Calculated properties

WMo4As4P (Cm), +0.8% biaxial strain in the (001) plane by GGA-PBEsol => V/N 15.7 Å³ per atom
SrZn2 (Fd-3m) by revPBE => formation energy per atom -0.15 eV atom⁻¹
AlB3P4 (Imm2) by PBE+D3(BJ) => V/N 16.8 Å³ per atom
ordered Cd0.5Zn0.5Se (P3m1), -0.5% biaxial strain in the (0001) plane by GGA-PBEsol => unit-cell edge length a 4.108 Å, lattice parameter c 6.864 Å, density ρ 5.558 g/cm3, mean nearest-neighbour (NN) spacing 2.490 Å, shortest Se–X distance (X in the first shell) 2.438 Å, longest Se–neighbour distance in the first coordination sphere 2.624 Å
Co2Ni2Al3 (R-3m), -1.2% biaxial strain in the (0001) plane by PET-OMat-S (machine-learned potential) => V/N 12.2 Å³ per atom
Be2YNbSi2 (P-3m1), -1% biaxial strain in the (0001) plane by LDA => average DOS within approximately ±0.2 eV of the Fermi level 0.206 states/eV per atom
InGa2P3 (I-4m2), -3.6% uniaxial strain along [100], other dimensions held by r²SCAN (remark: without LO-TO splitting) => highest-frequency Γ mode without LO–TO splitting 381 cm-1
TiPdSi2 (P21/m), at 3 GPa by GGA-PBEsol => average DOS within approximately ±0.2 eV of the Fermi level 0.327 states/eV per atom
ordered Bi2S1.5Te1.5 (R3m), -0.5% biaxial strain in the (0001) plane by PBE+D3(BJ) => ε_⊥ (normal to the (0001) plane) 0.565 %
TiFe3O6 (R3), +2% biaxial strain in the (0001) plane, other dimensions held by LDA => calculated bandgap energy 0.00 eV
double perovskite Ba2LiReO6 (Fm-3m) by LAK (remark: doubtful: it includes the strain energy of another functional's geometry) => formation energy per atom -2.62 eV atom⁻¹
galena (lead sulphide) by GGA-PBEsol => calculated bandgap energy 0.20 eV; vs experimental value: band gap 0.42 eV (NaCl type)
rock-salt ScN (Fm-3m), +4.5% biaxial strain in the (001) plane, other dimensions held by GGA-PBEsol => average DOS within approximately ±0.2 eV of the Fermi level 0.023 states/eV per atom, energy difference ΔE with respect to the unstrained lattice 63.02 meV atom⁻¹, average of the two in-plane principal stresses (tension taken as positive) 17.97 GPa
YSc4N5 (Immm) by GGA-PBE => V/N 12.2 Å³ per atom
alpha-cristobalite-like carbon dioxide by GGA-PBE => elastic tensor component C33 211.7 GPa, elastic tensor component C44 186.3 GPa, polycrystalline Poisson's ratio ν (Hill average) 0.109, v_L (polycrystal) 9.873 km s⁻¹, isotropic aggregate V_S 6.541 km s⁻¹, Debye temperature from elastic wave velocities 1073 K; vs experimental value: CO2 (Pa-3): Poisson's ratio 0.26 (80 K), longitudinal speed of sound 2.9 km/s (80 K, sound velocity measurement by Yamashita and Kato), transverse speed of sound 1.65 km/s (80 K, sound velocity measurement by Yamashita and Kato); CO2 (solid, Pa-3): Debye temperature 140 K (calorimetric, from low-temperature heat capacity)
GaAlN2 (P3m1) by HSE06@PBE => calculated minimum vertical band gap 3.992 eV
Ge5Si (P-3m1) by PW91 => elastic tensor component C44 41.44 GPa, polycrystalline Poisson's ratio ν (Hill average) 0.204, empirically estimated Vickers hardness 6.859 GPa, v_L (polycrystal) 5.142 km s⁻¹, isotropic aggregate V_S 3.137 km s⁻¹, Debye temperature from elastic wave velocities 360.3 K
CsLaNb2O7 (P4/mmm) by MACE-MPA-0 (machine-learned potential) => V/N 16.3 Å³ per atom; vs experimental value: volume 15.49 Å³/atom (296 K, diffraction)
Al3PAs2 (P3m1), +1% biaxial strain in the (0001) plane, other dimensions held by PBE0 => calculated bandgap energy 2.86 eV
ordered Ta0.5Nb0.5N (P-6m2) by GGA-PBEsol => unit-cell edge length a 2.930 Å, lattice parameter c 5.731 Å, density ρ 11.76 g/cm3, mean nearest-neighbour (NN) spacing 2.215 Å
As2P5Cl3 (Cm) by r2SCAN+rVV10 => average DOS within approximately ±0.2 eV of the Fermi level 0.211 states/eV per atom
BiPS4 (I-4) by LDA => density ρ 4.514 g/cm3, mean nearest-neighbour (NN) spacing 2.178 Å, unit-cell edge length a 6.297 Å, lattice parameter c 6.831 Å, average distance from the Bi site to its 4 nearest neighbors 2.801 Å; vs experimental value: BiPS4 (Ibca): density 4.18 g/cm³ (single crystal, directly measured density)
FeCoB2 (I-4m2), +2% uniaxial strain along [100] by GGA-PBEsol => net magnetic moment μ 0.38 Bohr magnetons per atom
HfPtSe4 (C2/m), -2.4% biaxial strain in the (100) plane, other dimensions held by r2SCAN+D3(BJ) => calculated bandgap energy 0.00 eV